DFT results

| formula | space group | case | functional | remark | result | measured |
|---|---|---|---|---|---|---|
| tantalum arsenide (TaAs) | I4_1md | Pb dopant on an As site, 1/18 substitution | SCAN+rVV10 | doubtful: it includes the strain energy of another functional's geometry | substitutional energy 3.13 eV | - |
| Hg3ZnBeTe5 | Pm | - | PBEsol | - | mixing energy relative to BeZn4Te5 and BeHg4Te5 in the R3m structure 7.444 meV per atom | - |
| In8N3As5 | I-4m2 | Ge dopant on an As site (site 1 of 2), 1/10 substitution | SOGGA | - | substitutional energy 0.83 eV | - |
| Pb2SnSTe2 | P3m1 | - | r2SCAN | - | cell parameter a 4.448 Å | - |
| Hf2CuZn6 | P-3m1 | - | PET-OMat-S (machine-learned potential) | - | bulk modulus 102 GPa | - |
| AuCu5 | P-62m | neutral Cu vacancy (next to 3 Au and 9 Cu), 36-atom cell, Cu-rich | r2SCAN+D3(BJ) | doubtful | defect formation energy 0.90 eV | - |
| PdCoAs6 | C2/m | (100) slab, d_slab = 8.4 Å | r2SCAN | - | work function 4.76 eV | - |
| RuLi3Na2O4 | C2 | - | HSE06 | - | E_form -1.56 eV atom⁻¹ | - |
| Au2MgCa | R-3m | (11-20) slab, d_slab = 9.3 Å | PET-OMAD-S (machine-learned potential) | - | surface energy 0.83 J/m2 | - |
| Ca2Ir3ZnGa4 | P-4m2 | neutral Ga-on-Ir antisite (4-fold site), 30-atom cell | PBEsol | - | density of electronic states g(E) within roughly 0.4 eV on either side of the Fermi level 0.433 states/eV per atom | - |
| Ti2Si | P6_3/mmc | (10-10) slab, d_slab = 7.6 Å | PBEsol | - | surface energy 2.56 J/m2 | - |
| Sc2CF2 | P-3m1 | two-dimensional crystal, 2-layer slab | LDA | - | IP 5.39 eV | - |
| 2H-cadmium iodide | P-3m1 | - | r2SCAN | - | computed E_gap 2.77 eV | band gap 3.48 eV (an indirect gap, at 77 K, by optical absorption, on a single crystal) |
| Co2Pd3Ni3 | Cm | Al substituting for Pd (next to 4 Co, 5 Ni and 3 Pd), 1 in 9 | PET-OMat-S (machine-learned potential) | - | substitutional energy -1.67 eV | - |
| 1:2 ordered perovskite barium calcium tantalate | - | W dopant on a Ta site, 1/6 substitution | r2SCAN | - | total magnetic moment per cell 1 μB; maximum local spin moment 0.418 μB | - |
| SnCuAg2 | Pmmn | - | r2SCAN | - | cell parameter a 4.659 Å; lattice constant b 5.727 Å; unit-cell parameter c 5.192 Å; theoretical density 9.543 g/cm³; avg. NN distance rNN 2.859 Å; shortest interatomic distance d_min 2.851 Å | - |
| CuPd2Mg | P4/mmm | Pt dopant on a Pd site, 1/16 substitution | r2SCAN | - | cell parameter a 4.245 Å; unit-cell parameter c 3.152 Å; avg. dopant–NN distance (14 neighbors) 2.818 Å; change in average atomic volume 0.011 % | - |
| Ba2Ag2Al2Ga3Sn | C2 | - | r2SCAN | - | theoretical density 6.041 g/cm³; avg. NN distance rNN 2.844 Å; cell parameter a 6.443 Å; lattice constant b 11.57 Å; unit-cell parameter c 6.431 Å; lattice parameter β (conventional cell) 90.33 ° | - |
| CdCuAgSiSe4 | I-4 | Zn dopant on a Cd site, 1/4 substitution | HSE06 | - | computed largest gap near EF 1.400 eV; computed highest occupied to lowest unoccupied eigenvalue gap 1.400 eV | - |
| Sc2GeO5 | I4_1/amd | - | rigid-ion Morse (force field) | - | G_VRH 84.92 GPa; VRH-averaged elastic modulus E 219.3 GPa; stiffness matrix element C11 332.2 GPa; stiffness matrix element C12 122.1 GPa; stiffness matrix element C13 120.1 GPa; stiffness matrix element C33 220.5 GPa | - |
| IrCr5 | P4/mmm | neutral Ir vacancy, periodic cell with 24 atoms | SCAN+rVV10 | doubtful | density of electronic states g(E) within roughly 0.4 eV on either side of the Fermi level 0.533 states/eV per atom; spin polarisation in the vicinity of the Fermi level 29.28 %; total magnetic moment per cell 8.865 μB; maximum local spin moment 2.176 μB | - |
| ZrCu2Rb2S4 | C2/m | (010) slab, d_slab = 7.6 Å | r2SCAN | - | IP 4.18 eV | - |
| hcp cobalt | P6_3/mmc | (0001) slab, d_slab = 9.9 Å | HSE06 | doubtful: the cells may be in different spin or electronic states, so their differences needn't come from the stated change | density of electronic states g(E) within roughly 0.2 eV on either side of the Fermi level 0.275 states/eV per atom; spin polarisation in the vicinity of the Fermi level -29.99 %; maximum local spin moment 2.052 μB | - |
| MoPt2-type Pt2W | - | Si dopant on a W site, 1/9 substitution | PET-MAD-S 1.6 (machine-learned potential) | - | substitutional energy 0.41 eV | - |